DFT results

B2 TiPd (Pm-3m)
functional: GGA-PBE
volume: 16.0 Å³/atom
measured: volume = 16.08 Å³/atom (diffraction)

W3MoS6Se2 (No. 44), +2% (010) biaxial strain
functional: LDA
volume: 18.2 Å³/atom